DFT results

[r²SCAN] TiSi2-type RuAl₂: energy offset between the first and second valence bands = 1.08 eV
[r²SCAN] Rb₂TiSi₆O₁₅ (space group Cc): average volume per atom = 14 A^3/atom [experimental value: volume 14.15 Å³/atom (diffraction)]
[r²SCAN] CaAu11Ga (space group C2/m): interband ε2 at 0.5 eV = 116, interband ε2 at 0.75 eV = 60, interband ε2 at 1 eV = 40, interband ε2 at 1.25 eV = 29, interband ε2 at 1.5 eV = 18, interband ε2 at 2 eV = 11
[r²SCAN] KSbTeO6 (space group P312): mean Bader basin volume V_Bader of K = 20.8 Å^3, mean Bader basin volume V_Bader of Sb = 9.3 Å^3, mean Bader basin volume V_Bader of Te = 8.8 Å^3, mean Bader basin volume V_Bader of O = 16.5 Å^3